Calculated properties

Compound	Space group	System	experiment	Theory	Remark	Result
monoclinic Ge₄SSe₃	Pm	-	GeS0.25Se0.75 (alloy, Pnma): band gap 1.27 eV (nanostructure, diffuse reflectance)	PBE0	-	computed bandgap energy 2.26 eV
tetragonal intermetallic SrAg₂Al₂	P4/nmm	-	-	HSE06 hybrid DFT	-	enthalpy of formation -0.23 eV per atom
Ni2PdSn2	P3m1	+1.5% biaxial strain in the (0001) plane	-	PBEsol+DMFT	-	maximum dynamically screened moment of a d shell in the paramagnetic state 0.075 Bohr magnetons; largest instantaneous d-shell magnetic moment 0.987 Bohr magnetons; ratio of the quasiparticle effective mass to the band mass 1.292
AuCuFe2O4	P-6m2	-1.2% biaxial strain in the (0001) plane	-	r2SCAN meta-GGA	-	a 2.995 angstrom; lattice constant c 12.00 angstrom; ρ_calc 7.772 g/cm³; mean nearest-neighbor separation 1.956 angstrom; shortest Au–neighbor distance in the first coordination shell 2.059 angstrom; first-shell Au bond distance (max.) 2.059 angstrom
orthorhombic niobium tungsten chromium nitride Nb₄WCr₃N₄	Amm2	-	-	WC	-	mean density of states in a window of roughly ±0.4 eV centred on EF 0.376 states/eV per atom
B2 AlFe	-	uniaxially strained by +2% along [110]	-	r2SCAN meta-GGA	-	net magnetic moment μ 0.41 μ_B/atom
rhombohedral niobium tin platinum telluride NbSnPtTe₆	R3	+2% biaxial strain parallel to (0001), zero out-of-plane strain	-	r²SCAN+rVV10	-	mean density of states in a window of roughly ±0.2 eV centred on EF 0.432 states/eV per atom; strain energy 7.541 meV/atom; average in-plane stress (tensile positive) 2.024 GPa
Nb2Fe7	C2/m	on the lattice of Hf2Fe7	-	r2SCAN meta-GGA	-	mean density of states in a window of roughly ±0.2 eV centred on EF 0.854 states/eV per atom; spin polarisation of the electronic states near the Fermi level -29.00 %; maximum site-projected spin moment 2.576 Bohr magnetons
monoclinic yttrium tantalum niobium oxide Y₂TaNbO₈	P2	-	-	r2SCAN meta-GGA	-	enthalpy of formation -3.56 eV per atom
CrPt4CoP	P4/mmm	-	-	r2SCAN meta-GGA	doubtful	enthalpy of formation -0.34 eV per atom
GeS2	I-42d	-1% biaxial strain in the (100) plane	-	PBEsol+D3(BJ)	-	CBM effective mass 0.54 m_e
monoclinic intermetallic Rh₃Ni₇	C2/m	(100)-plane biaxial strain: -1%	-	DFT (PBEsol)	-	first-shell Rh bond distance (max.) 2.588 angstrom; strain along the (100) plane normal 0.777 %
rhombohedral strontium selenide Sr₄Se₃	R3̄m	-	-	r²SCAN+D3(BJ)	-	mean density of states in a window of roughly ±0.2 eV centred on EF 0.196 states/eV per atom
tetragonal potassium lanthanum tin oxide KLaSn₂O₆	P4/mmm	-	-	PBEsol+D3(BJ)	-	computed bandgap energy 1.48 eV
monoclinic HgCu₂GeSe₃Te	Cm	-	-	SCAN+rVV10	-	mean density of states in a window of roughly ±0.2 eV centred on EF 0.055 states/eV per atom
hexagonal intermetallic Sr₃PtIn₃Sn₂	P6̄2m	uniaxially strained by -1% along [0001]	-	r2SCAN meta-GGA	-	atomic volume 27.7 Å3/atom